{"formula": "CaF11KZr2", "sg": "P-1, no. 2", "xc": "r2SCAN", "computed minimum direct band gap [eV]": 7.14}
{"formula": "B2 CoFe", "sg": "Pm-3m, no. 221", "xc": "r2SCAN", "net magnetization [μB per atom]": 2.41, "experiment": "saturation moment per atom 2.42 μB (ordered alloy)"}
{"formula": "ordered K2.5Na0.5P", "sg": "P-6m2, no. 187", "xc": "r2SCAN", "volume per atom [Å^3/atom]": 32.7}
{"formula": "PbRh2Y", "sg": "Fm-3m, no. 225", "xc": "r2SCAN", "volume per atom [Å^3/atom]": 18.8}
{"formula": "Ca2FeO6Zr", "sg": "P2_1/c, no. 14", "xc": "r2SCAN+U", "ρ [g/cm3]": 4.52, "density of states at the Fermi energy [per eV per atom]": 0.065}
{"formula": "Ge4Pt4U3", "sg": "Immm, no. 71", "xc": "r2SCAN", "volume per atom [Å^3/atom]": 19.1}
{"formula": "FeMn2O6", "sg": "P1, no. 1", "xc": "r2SCAN+U", "largest site-resolved magnetic moment [Bohr magnetons]": 3.84, "saturation magnetization [T]": 0.13, "FM stabilisation energy against the most favourable competing order [meV per magnetic atom]": -20}
{"formula": "KCrO2 (potassium chromite)", "sg": "R-3m, no. 166", "xc": "r2SCAN+rVV10", "computed electronic band gap [eV]": 2.80}
{"formula": "InTi2W", "sg": "Fm-3m, no. 225", "xc": "r2SCAN", "volume per atom [Å^3/atom]": 17.1}
{"formula": "ordered LiIn0.5Ga0.5Te2", "sg": "I-4, no. 82", "xc": "r2SCAN+rVV10", "ρ [g/cm3]": 4.73, "energy above the lowest-energy combination of other phases [meV atom⁻¹]": 1, "energy of cohesion [eV/atom]": 3.10}
{"formula": "CrNa2O3", "sg": "Fddd, no. 70", "xc": "r2SCAN+U+rVV10", "computed minimum direct band gap [eV]": 0.97}
{"formula": "BrClCs4Te", "sg": "I4mm, no. 107", "xc": "r2SCAN+rVV10", "computed electronic band gap [eV]": 2.22}
{"formula": "CoFeO5P", "sg": "C2/c, no. 15", "xc": "r2SCAN", "maximal altermagnetic spin-splitting energy [eV]": 0.40, "average altermagnetic spin splitting [eV]": 0.082}
{"formula": "AuCl6Cs2Li", "sg": "C2/m, no. 12", "xc": "r2SCAN+rVV10", "volume per atom [Å^3/atom]": 27.7}
{"formula": "HgO3V", "sg": "P-1, no. 2", "xc": "HSE06", "computed minimum direct band gap [eV]": 3.08}
{"formula": "NaLuMgSe3", "sg": "R3m", "xc": "HSE06", "computed electronic band gap [eV]": 3.00}
{"formula": "F4HgTi4W", "sg": "Cm, no. 8", "xc": "the learned potential PET-MAD, at its own relaxed structure and not DFT's", "MLIP-relaxed volume [Å^3/atom]": 14.89, "MLIP formation energy (MLIP-relaxed structures) [eV/atom]": -1.949, "ML-potential decomposition energy (negative if stable, all structures relaxed with the same potential) [meV atom⁻¹]": 75}
{"formula": "orthorhombic antimony(III) sulfide", "xc": "PBE", "ΔEf [eV/atom]": -0.27, "experiment": "formation enthalpy -151.7 kJ/mol, or -0.3145 eV/atom (298 K, EMF of concentration cells)"}
{"formula": "Al2CrTe4", "sg": "I4/m, no. 87", "xc": "HSE06", "computed electronic band gap [eV]": 2.23}
{"formula": "Au2Ge2La", "sg": "I4/mmm, no. 139", "case": "no spin", "xc": "r2SCAN", "modulus of rigidity (G) [GPa]": 37, "Young's modulus E [GPa]": 99}
{"formula": "GeSeS", "sg": "Pmm2", "xc": "r2SCAN+rVV10", "ΔEf [eV/atom]": -0.30}
{"formula": "O10Ra2RbTa3", "sg": "Amm2, no. 38", "xc": "HSE06", "computed minimum direct band gap [eV]": 3.84, "computed SOC-corrected band gap [eV]": 3.38, "ρ [g/cm3]": 8.64, "energy above the lowest-energy combination of other phases [meV atom⁻¹]": 37}
{"formula": "Br3TlV", "sg": "P6_3/mmc, no. 194", "xc": "r2SCAN+U+rVV10", "ρ [g/cm3]": 5.80, "energy above the lowest-energy combination of other phases [meV atom⁻¹]": 20}
{"formula": "CuLi5N2", "sg": "P6/mmm, no. 191", "xc": "HSE06", "computed electronic band gap [eV]": 1.23}